Calculated properties

lead sulphide(10-10) surface in #186, film thickness 7.1 Å by PW91 → ionization potential (IP) 5.08 eV [expt.: PbS (Fm-3m): ionisation energy 5 eV (photoemission threshold)]
HgZnSeTe in P3m1, (11-20) surface, 12.9 Å film by SCAN → ionization potential (IP) 5.49 eV
wurtzite SiGe(11-20) surface, H-passivated thin film, t = 11.9 Å by DFT (LDA) → ionization potential (IP) 4.58 eV
rutile titania(110) surface, film thickness 9.7 Å by HSE03 → ionization potential (IP) 8.36 eV [expt.: ionisation energy 8 eV ((110) face)]